Crystal; Space group; System; Theory; Remark; Result; expt.
stishovite (SiO2); P42/mnm; (100) surface, 4.2 Å film; PBE0@PBE; -; calculated band gap 7.3 eV; bulk SiO2 (P42/mnm): optical gap = 8.75 eV (single crystal, 290 K, optical absorption threshold)
GeSi5N8; I-4; neutral Ge-on-Si antisite (site 1 of 2), 56-atom cell, from the pure elements; DFT-LDA; doubtful: it includes the strain energy of another functional's geometry; formation energy E_f 2.8 eV; -
chromatite (CaCrO₄); -; neutral O vacancy, 36 atoms/cell; DFT (PBE); -; net magnetic moment of the simulation cell (spin only) 1.938 μB; -
Ni₄As₃Se₅; R3; neutral As-on-Ni antisite defect (next to 3 As and 3 Se), pure-element reservoirs, 24-atom supercell; WC; doubtful: it includes the strain energy of another functional's geometry; formation energy E_f 1.9 eV; -
ordered Sr₀.₃₇₅Ca₀.₆₂₅; I4/mmm; -; r2SCAN+D3(BJ); -; bulk modulus B 16 GPa; -
rock-salt SrTe; Fm-3m; (110) surface, 4.8 Å film; PW91; -; calculated band gap 2.3 eV; bulk SrTe (Fm-3m): smallest direct gap = 3.6 eV (optical spectroscopy)
ordered Ba₃Si₀.₅Ge₀.₅O₅; I4̄2m; -; SevenNet-l3i5 (machine-learned potential); -; bulk modulus B 68 GPa; -
ZrSnTe4; P2/m; sheet, 2 layers; r2SCAN+rVV10; -; work function φ 5.4 eV; -
Sb₂STe₂; -; neutral Sb vacancy (3-fold site) in a sheet, 35 atoms/cell; DFT (PBEsol); doubtful; "net magnetic moment of the simulation cell (spin only) 0.000 μB; highest spin magnetic moment among all atomic sites 0.000 μB"; -
Au; Fm-3m; (311) surface, 6.2 Å film; PET-OMat-S (machine-learned potential); -; surface energy per unit area 0.8 J m⁻²; Au (Fm-3m): mean surface energy = 1.4 J/m² (solid-vapor)
MoCoSi; F-43m; -; DFT (PBEsol); -; "mean density of states in a window of roughly ±0.2 eV centred on E_F 1.293 states/eV per atom; average band velocity magnitude at E_F 1.815 10⁵ m/s; highest spin magnetic moment among all atomic sites 0.441 μB"; -
ordered W₀.₅Mo₀.₅Se₂; Pmma; 2D slab, layer count 1; rVV10; -; "mean nearest-neighbour (NN) spacing 2.574 Å; out-of-plane distance between the outermost atoms 3.393 Å; lattice parameter a 3.358 Å; cell parameter along the b axis 5.817 Å"; -
ScSbSeTe₂; R3m; 2D slab, N = 2 layers; DFT-LDA; doubtful; CBM depth below vacuum 5.8 eV; -
P-Cu₂WS₄; -; 2D slab, layer count 1; HSE06 hybrid DFT; -; CBM depth below vacuum 3.9 eV; -
ordered Sn₀.₂Ge₀.₈Se₀.₄Te₀.₆; Cm; -; PET-MAD-S 1.6 (machine-learned potential); -; lowest zone-centre optic mode frequency (negative when imaginary) 41.51 cm⁻¹; -
GeO₂; -; film with its surfaces parallel to the (0001) planes, ≈10-Å-thick layer; DFT-LDA; -; CBM depth below vacuum 5.0 eV; -
K₂PbSiTe₄; C2/m; (010) facet, thickness t = 6.3 Å; WC; doubtful: it includes the strain energy of another functional's geometry; surface energy per unit area 0.3 J m⁻²; -
CSi2N4; P21/m; (010) surface, 5.5 Å film; r2SCAN meta-GGA; -; surface energy per unit area 1.0 J m⁻²; -
TiWCP; P6̄m2; As-on-P substitution (next to 6 Ti), 1 out of 8; DFT (PBE); -; mean density of states in a window of roughly ±0.4 eV centred on E_F 0.383 states/eV per atom; -
La₂NiZnSb₄; P4̄m2; neutral Sb-on-Ni antisite defect, pure-element reservoirs, 32-atom supercell; DFT (PBE); -; formation energy E_f 2.2 eV; -
FeNiSi; Cmcm; -; r2SCAN meta-GGA; not the ground state; calculated band gap 0.0 eV; -
Nb₂CuAl; Pmmm; neutral Nb-on-Al antisite defect, pure-element reservoirs, 32-atom supercell; MACE-MPA-0 (machine-learned potential); -; formation energy E_f 1.4 eV; -
ScTaO₄; I4̄m2; (100) facet, thickness t = 7.8 Å; SevenNet-l3i5+D3(BJ) (machine-learned potential); -; surface energy per unit area 1.0 J m⁻²; -
t-HfO₂; -; (100) facet, thickness t = 3.6 Å; MS2; -; ionization potential 6.3 eV; -
ordered Hf₀.₅Zr₀.₂₅Ti₀.₂₅Si₂; Pm; -; DFT-LDA; -; "lattice parameter a 7.208 Å; cell parameter along the b axis 3.602 Å; c-axis lattice parameter 7.293 Å"; -
hcp Sc; P63/mmc; (0001) surface, 10.2 Å film; DFT (PBE); -; work function φ 3.6 eV; Sc (hcp, P63/mmc): work function = 3.5 eV
Si₂C₃; I4̄m2; B-on-C substitution (site 4 of 4), with 16.7% boron; r2SCAN meta-GGA; doubtful; "net magnetic moment of the simulation cell (spin only) 0.125 μB; highest spin magnetic moment among all atomic sites 0.051 μB"; -
Ti4Cr2CN; P-3m1; neutral C vacancy, 32-atom cell, from the pure elements; DFT (PBE); -; formation energy E_f 1.8 eV; -
TiGeSi; C2/c; (001) surface, 8.6 Å film; MACE-MPA-0 (machine-learned potential); -; surface energy per unit area 1.5 J m⁻²; -
Al₂CO; P6̄m2; (112̄0) facet, thickness t = 8.6 Å; r2SCAN meta-GGA; -; CBM depth below vacuum 2.5 eV; -
GaAl2As3; Imm2; -; DFT (PBEsol); -; "lattice parameter a 4.024 Å; cell parameter along the b axis 12.06 Å; c-axis lattice parameter 5.683 Å; D_calc 4.195 g/cm3; mean nearest-neighbour (NN) spacing 2.461 Å; shortest interatomic contact 2.460 Å"; -
B1 RbBr; -; -; DFT (PBEsol); -; lattice parameter a 6.845 Å; a = 6.85 Å